{"compound": "chalcostibite copper antimony disulphide", "method": "r2SCAN meta-GGA", "lattice constant a [Å]": 6.082, "lattice constant b [Å]": 3.793, "lattice constant c [Å]": 14.56, "expt.": "a = 6.021, b = 3.802, c = 14.501 Å (orthorhombic chalcostibite, powder XRD, on the paper's own axes)"}